Calculated properties

crystal; space group; system; method; calculated VBM–CBM gap [eV]; experimental value
SrY2O4; Cmcm, #63; -; mBJ; 4.5; SrY2O4 (Pnma): band gap 6.1 eV (vacuum-ultraviolet reflectance)
Mg3La2Co2; C2/m; (100) surface, 14.9 Å film; PBEsol; 0.0; -
MnP-type WP; Pnma; (010) surface, 8.1 Å film; rMS-RPBEl; 0.0; bulk WP (Pnma): band gap 0 eV (a metal, no gap)
LaScNiS3; P21/m; -; HSE06; 0.0; -